When Ni2Ir3Ag in P3m1 is calculated with DFT (PBEsol), the calculated density is 16.46 g/cc, the nearest-neighbor distance averaged over all atoms is 2.556 Å, the unit-cell parameter a is 2.685 Å, the c-axis lattice parameter is 12.96 Å and the average nearest-neighbor distance at the 12-coordinate Ag site is 2.784 Å.
As measured, unstrained SiC (24-layer polytype, R3m) has a volume of 10.37 Å³/atom (diffraction). When 4H-SiC (under biaxial strain of +0.5% in the (0001) plane) is calculated with DFT (PBE), the volume is 10.6 Å3/atom.